With DFT-PBEsol, we obtain for Hg5S2Se2Te (C2/m) a volume of 22.8 Å³ per atom.

Calculations on cubic Laves phase Ir2U with mBEEF (remark: doubtful) yield a volume of 16.7 Å³ per atom. Experiment gives it a volume of 17.64 Å³/atom (diffraction).

Calculations on In4NPSb2 (R3m) with PET-MAD-S 1.6 (machine-learned potential) yield a volume of 27.2 Å³ per atom.

With DFT-PBEsol, we obtain for Pb2WMoHf4 (P4/mmm) (under biaxial strain of +3% in the (100) plane) a volume of 20.5 Å³ per atom.

With r2SCAN+D3(BJ), we obtain for N (P63/mmc) (at 0.5 GPa) a volume of 18.2 Å³ per atom.

With r2SCAN+D3(BJ), we obtain for 1T-NbS2 (P-3m1) (+2% uniaxial strain along [11-20]) a volume of 19.4 Å³ per atom.

Calculations on CdAl2O4 (cadmium aluminate) (P-42m) with rSCAN yield a volume of 13.1 Å³ per atom.

With DFT-PBEsol, we obtain for Sn4AlAu3La2 (P-4m2) a volume of 23.8 Å³ per atom.

Calculations on Ag3Au4Pd (I4/mmm) with SevenNet-l3i5 (machine-learned potential) yield a volume of 17.7 Å³ per atom.

Calculations on Cu5Ni3 (P4mm) (+2% strain applied along the [110] axis) with DFT (r2SCAN) yield a volume of 11.1 Å³ per atom.

With DFT (LDA), we obtain for PbSrGeSe4 (Ama2) a volume of 26.6 Å³ per atom.

With DFT-PBEsol, we obtain for MoB (molybdenum monoboride) (I4_1/amd) (-1.5% strain applied along the [001] axis) a volume of 10.1 Å³ per atom. In experiments on unstrained MoB (I41/amd), the volume is 10.23 Å³/atom (diffraction).

Calculations on NaInO2 (sodium indate) (R-3m) (-1.6% strain applied along the [1-100] axis) with DFT (r2SCAN) yield a volume of 12.3 Å³ per atom.

Calculations on Cu2SrSiTe4 (I222) with DFT (r2SCAN) yield a volume of 29.7 Å³ per atom.

With r2SCAN+D3(BJ)-ATM, we obtain for C8H12O4 (P-1) (pressurized to 2 GPa) a volume of 7.3 Å³ per atom. As measured, C8H12O4 (P-1) at ambient pressure has a volume of 8.83 Å³/atom (296 K, diffraction).

With DFT-PBEsol, we obtain for L12 TiPd3 (Pm-3m) (-2.4% biaxial strain in the (111) plane) a volume of 14.0 Å³ per atom. Experiment gives unstrained TiPd3 (Pm-3m) a volume of 13.94 Å³/atom (diffraction).

With DFT-PBEsol, we obtain for AuBa2N (R3m) a volume of 26.7 Å³ per atom.

Calculations on AlZnRh4Sc2 (P4/mmm) with vdW-DF3-opt1 yield a volume of 14.6 Å³ per atom.

With r2SCAN+D3(BJ), we obtain for Hf3Br2Cl4 (P3m1) (under biaxial strain of -2.25% in the (0001) plane) a volume of 21.4 Å³ per atom.

Calculations on Mn4YBaP4 (P4/mmm) (pressurized to 3 GPa) with hybrid DFT (HSE06) (remark: doubtful) yield a volume of 18.9 Å³ per atom.

With PET-MAD-S 1.6 (machine-learned potential), we obtain for Cu3AsS4 (P-43m) (under biaxial strain of +1% in the (111) plane) a volume of 18.4 Å³ per atom. Experimentally, unstrained Cu3AsS4 (Pmn21) has a volume of 18.37 Å³/atom (diffraction).

Calculations on CsRbAgBi (Ama2) with DFT (r2SCAN) yield a volume of 42.4 Å³ per atom.

With DFT-PBEsol, we obtain for fluorite-type In2Au a volume of 23.4 Å³ per atom. As measured, it has a volume of 22.91 Å³/atom (diffraction).

Calculations on TaMoFe4 (P-3m1) (-1.2% biaxial strain in the (0001) plane) with DFT-PBEsol (remark: doubtful) yield a volume of 11.9 Å³ per atom.